Computed values

HSE06 run on AgCd3SeI5 (Cm) finished: calculated smallest direct gap = 2.54 eV, mass density = 4.91 g cm⁻³, formation energy with respect to competing phases = 22 meV/atom
HSE06 run on CsRbSn2I6 (P63/mmc) finished: calculated smallest direct gap = 1.98 eV [lab value: Cs0.5Rb0.5SnI3 (alloy, Pnma): band gap 1.5 eV (film, photoluminescence peak)]
HSE06 run on Li3P (Fm-3m) finished: calculated smallest direct gap = 4.16 eV
HSE06 run on BaK2P6 (P6/mmm) finished: calculated smallest direct gap = 1.90 eV
HSE06 run on K2GeO2F2 (I4/mmm) finished: calculated smallest direct gap = 3.60 eV
HSE06 run on TbNaO2 (C2) (remark: 4f levels left out) finished: calculated smallest direct gap = 5.64 eV
PBE run on RhTe6Br3 (R-3c) finished: calculated smallest direct gap = 1.33 eV
HSE06 run on Be4YNaN4 (I4/mcm) finished: calculated smallest direct gap = 3.61 eV